Computed values

open-framework silicon (Si24) (space group Cmcm) by DFT (r2SCAN) -> bulk modulus 84 GPa; vs experiment: bulk modulus = 91 GPa (powder, synchrotron X-ray diffraction in a diamond anvil cell)